DFT results

When hexagonal Ni₂InSn [P-6m2] is calculated with HSE06, the atomic volume is 17.1 A^3/atom.

When BaPbI [R-3m] is calculated with rVV10, the atomic volume is 44.1 A^3/atom.

When hexagonal Mg₃PtZn₃Ge₂ [P-62m] is calculated with GGA-PBEsol, the atomic volume is 17.0 A^3/atom.

We ran r²SCAN on AuMgCu2 [P4/mmm] and found that its atomic volume is 14.4 A^3/atom.

We ran r²SCAN on trigonal ordered Ge₀.₂₅Si₀.₇₅ [P3m1] (+1.2% biaxial strain in the (0001) plane) and found that its atomic volume is 21.1 A^3/atom.

When tetragonal Sr₂GeO₄ [I4/mmm] is calculated with SevenNet-0 (machine-learned potential), the atomic volume is 13.5 A^3/atom.

When rhombohedral ordered In₀.₂Al₀.₈P₀.₂As₀.₈ [R3m] (-1.5% uniaxial strain along [0001]) is calculated with SevenNet-l3i5 (machine-learned potential), the atomic volume is 23.9 A^3/atom.

We ran MACE-MPA-0 (machine-learned potential) on tetragonal ordered Pt₃Si₀.₅Ge₀.₅ [I-42m] and found that its atomic volume is 15.3 A^3/atom.

When LuTe [P4/nmm] is calculated with GGA-PBEsol, the atomic volume is 26.0 A^3/atom. Experiment gives LuTe (Fm-3m) a volume of 26.48 Å³/atom (diffraction).

When orthorhombic CGe₂Si₅ [Pmm2] is calculated with optB88-vdW, the atomic volume is 18.8 A^3/atom.

When tetragonal HfAu₂In [P4/mmm] is calculated with r2SCAN+SOC, the atomic volume is 19.5 A^3/atom. In experiments on HfAu2In (Fm-3m), the volume is 17.28 Å³/atom (diffraction).

We ran SevenNet-0 (machine-learned potential) on rhombohedral ordered Ge₀.₅Si₅.₅C [R3m] and found that its atomic volume is 17.1 A^3/atom.

We ran HISS+SOC on monoclinic IrSnTe [P2₁/c] and found that its atomic volume is 22.0 A^3/atom.

We ran r²SCAN on cubic ordered RbCl₀.₂₅Br₀.₇₅ [Pm-3m] (-1.2% uniaxial strain along [110]) and found that its atomic volume is 40.1 A^3/atom.

We ran WC on tetragonal Ca₃Zn₂Ga [P4/mmm] (-0.5% biaxial strain in the (100) plane) and found that its atomic volume is 23.4 A^3/atom.

When tetragonal ordered Cd₀.₅Zn₀.₅GeP₂ [I-4] is calculated with LDA, the atomic volume is 20.4 A^3/atom.

We ran r²SCAN on tetragonal ScTiP₂ [I4₁/amd] and found that its atomic volume is 17.0 A^3/atom.

We ran N12 on orthorhombic TlCu₂Bi [Pmmn] and found that its atomic volume is 20.5 A^3/atom.

We ran LDA on Ga2In2As3Sb [Fmm2] and found that its atomic volume is 26.2 A^3/atom.

When orthorhombic Y₃GaSe₂ [Immm] (+1% biaxial strain in the (001) plane) is calculated with HSE03, the atomic volume is 24.9 A^3/atom.

When rhombohedral TaO [R-3m] is calculated with SCAN+rVV10, the atomic volume is 10.9 A^3/atom. In the lab, TaO (Fm-3m) shows a volume of 10.50 Å³/atom (diffraction).

When stannite Cu₂CdGeSe₄ [I-42m] is calculated with LDA, the atomic volume is 22.3 A^3/atom.

When orthorhombic Ta₂Pd [Fmmm] is calculated with PET-MAD-S 1.6 (machine-learned potential), the atomic volume is 16.7 A^3/atom.

We ran r2SCAN+D3(BJ) on tetragonal BaCu₂S₂ [I4₁/amd] (-3% biaxial strain in the (001) plane) and found that its atomic volume is 23.4 A^3/atom. Experiment gives unstrained BaCu2S2 (Pnma) a volume of 19.67 Å³/atom (diffraction).